Calculated properties

crystal, space group, system, theory, remark, formation energy from the elements [eV/atom], expt.
AgAl3In2Se8, P-4, -, WC, -, -0.6, -
ZrVSe4, P2/m, "sheet, 1 layer", TM, doubtful: it includes the strain energy of another functional's geometry, -1.0, -
chalcopyrite CuInSe2, I-42d, -, GGA-PBEsol, -, -0.4, formation enthalpy -200 kJ/mol
cadmium magnesium zinc sulfide CdMgZnS₃, "Pm, no. 6", -, r2SCAN meta-GGA, doubtful: it includes the strain energy of another functional's geometry, -1.1, -
CdHgSeTe, "Cm, no. 8", -, PET-OMAD-S (machine-learned potential), -, -0.3, -
cesium rubidium manganese oxide Cs₂RbMnO₄, "Imm2, no. 44", -, GAM, doubtful: it includes the strain energy of another functional's geometry, -1.4, -
intermetallic Mg₅Au₆Ga, "Immm, no. 71", -, GGA-PBEsol, -, -0.6, -
intermetallic Sr₂AgAl, "P2₁/m, no. 11", -, r2SCAN meta-GGA, -, -0.2, -
TeO₂, "Fdd2, no. 43", -, r2SCAN+D4, -, -1.1, TeO2 (P43212): formation enthalpy -322.7 kJ/mol (298.15 K)
Ni6In2Sn3Sb, Pmm2, -, GGA-PBEsol, -, -0.3, -
lanthanum yttrium iridium oxide LaY₅Ir₂O₁₄, "C2/m, no. 12", -, HSE06 hybrid DFT, doubtful: it includes the strain energy of another functional's geometry, -2.8, -
intermetallic Cu₉Al₂In, "Immm, no. 71", -, HSE06 hybrid DFT, doubtful: it includes the strain energy of another functional's geometry, -0.1, -
vanadium palladium telluride VPdTe₄, "Cm, no. 8", -, r2SCAN+D3(BJ), -, -0.3, -
TiMoSe4, C2/m, -, r2SCAN+rVV10, -, -0.9, -
barium nickel oxide Ba₆Ni₅O₁₅, "R32, no. 155", -, optB88-vdW, doubtful: it includes the strain energy of another functional's geometry, -2.2, -
intermetallic YSc₂Al, "P4mm, no. 99", -, GGA-PBEsol, -, -0.2, -
Li2Ta5NbO16, Pc, -, GGA-PBEsol, -, -2.8, -
stannite Ag₂CdGeSe₄, "I4̄2m, no. 121", -, PET-OMAD-S (machine-learned potential), -, -0.3, -
intermetallic MoCoGa, "F4̄3m, no. 216", -, WC, doubtful: it includes the strain energy of another functional's geometry, -0.2, -
ZnHg₂In₃P₃S₃, "Cm, no. 8", -, PET-MAD-S 1.6+D3(BJ) (machine-learned potential), -, -0.5, -
magnesium scandium selenide MgSc₂Se₄, "P4̄2m, no. 111", -, HSE06 hybrid DFT, -, -1.6, -
W2S3Te, P2/m, -, r2SCAN+D3(BJ)-ATM+SOC, -, -0.7, -
yttrium tantalum germanide YTaGe, "P4/nmm, no. 129", -, r2SCAN meta-GGA, -, -0.7, -
beryllium cadmium sulfide BeCd₃S₄, "I4̄2m, no. 121", -, GGA-PBEsol, -, -0.7, -